At the r2SCAN level, rhombohedral Sc3Ti5N8 (R-3m, No. 166) shows a magnetic moment of 0.00 μB/atom.
According to DD-r2SCANH with spin-orbit coupling, cotunnite-type stannous chloride has a calculated band gap of 4.56 eV. In experiments on it, the band gap is 3.9 eV (300 K, diffuse reflectance).
According to r2SCAN, TiO2 (Pnma) has a calculated band gap of 2.88 eV. In the lab, TiO2 (anatase, I41/amd) shows a band gap of 3.2 eV (bulk).
According to r2SCAN, orthorhombic Pt4CuAg2Au5 (Amm2, No. 38) has a bulk modulus of 177 GPa.
At the HSE06 level, hexagonal CaBe3O4 (P-62c, No. 190) shows a calculated band gap of 5.47 eV.
At the r2SCAN level, rhombohedral Na4Mg2Al20O33F2 (R-3m, No. 166) shows a magnetic moment of 0.00 μB/atom.
At the HSE06 level, hexagonal NaBC (P-6m2, No. 187) shows a calculated least direct gap of 1.80 eV.
According to HSE06, hexagonal CsNb3Sn5 (P6/mmm, No. 191) has a calculated band gap of 0.00 eV.